## CuPt-ordered InAlP2 [R3m], -1% biaxial strain in the (0001) plane
r²SCAN results
remark: without LO-TO splitting
highest phonon wavenumber at q = 0 (without LO–TO splitting): 426 cm^-1

## NbRh [P2/m], at 12 gigapascals
GGA-PBEsol results
remark: without LO-TO splitting
highest phonon wavenumber at q = 0 (without LO–TO splitting): 242 cm^-1

## AgF₄La [P4/mmm]
r²SCAN results
remark: without LO-TO splitting
highest phonon wavenumber at q = 0 (without LO–TO splitting): 377 cm^-1

## Ga3AlP2Sb2 [Cmm2], +3% uniaxial strain along [001]
SevenNet-0 (machine-learned potential) results
remark: without LO-TO splitting
highest phonon wavenumber at q = 0 (without LO–TO splitting): 365 cm^-1

## O₆SSnSr [P312]
r²SCAN results
remark: without LO-TO splitting
highest phonon wavenumber at q = 0 (without LO–TO splitting): 748 cm^-1

## H₆Mg₂Sr [P3̄1m], -0.75% isotropic strain within the (112̄0) plane
r²SCAN results
remark: without LO-TO splitting
highest phonon wavenumber at q = 0 (without LO–TO splitting): 1359 cm^-1

## LiLaRhSb [F-43m]
GGA-PBEsol results
remark: without LO-TO splitting
highest phonon wavenumber at q = 0 (without LO–TO splitting): 301 cm^-1

## AlN₂Sc [P4/mmm], at 6 gigapascals
GGA-PBEsol results
remark: without LO-TO splitting
highest phonon wavenumber at q = 0 (without LO–TO splitting): 655 cm^-1

## AgLaPt [P4/nmm]
MACE-MPA-0 (machine-learned potential) results
remark: without LO-TO splitting
highest phonon wavenumber at q = 0 (without LO–TO splitting): 119 cm^-1

## In3Al3Sb2As4 [P3m1], at 2 GPa
PET-OMAD-S+D3(BJ) (machine-learned potential) results
remark: without LO-TO splitting
highest phonon wavenumber at q = 0 (without LO–TO splitting): 379 cm^-1

## CsNaH4N2 [Pm]
r²SCAN results
remark: without LO-TO splitting
highest phonon wavenumber at q = 0 (without LO–TO splitting): 3475 cm^-1

## Nb₃Ta₂Ti [P4/mmm], uniaxial [110] strain of -1.5%
r²SCAN results
remark: without LO-TO splitting
highest phonon wavenumber at q = 0 (without LO–TO splitting): 211 cm^-1

## SiO₂ (silicon dioxide) [Ibam], uniaxial [100] strain of -1.2%
r²SCAN results
remark: without LO-TO splitting
highest phonon wavenumber at q = 0 (without LO–TO splitting): 1232 cm^-1
experimental value: unstrained SiO2 (P42/mnm): highest zone-centre phonon = 966.2 cm⁻¹ (Raman)

## LuCuOTe [P4/nmm]
HSE results
remark: without LO-TO splitting
highest phonon wavenumber at q = 0 (without LO–TO splitting): 512 cm^-1

## Al₃MnRh₂ [P4/mmm], +0.75% isotropic strain within the (001) plane
r²SCAN results
remark: without LO-TO splitting
highest phonon wavenumber at q = 0 (without LO–TO splitting): 395 cm^-1

## PdNi2Ga [P4/mmm], +0.8% biaxial strain in the (110) plane
PET-OMat-S (machine-learned potential) results
remark: without LO-TO splitting
highest phonon wavenumber at q = 0 (without LO–TO splitting): 247 cm^-1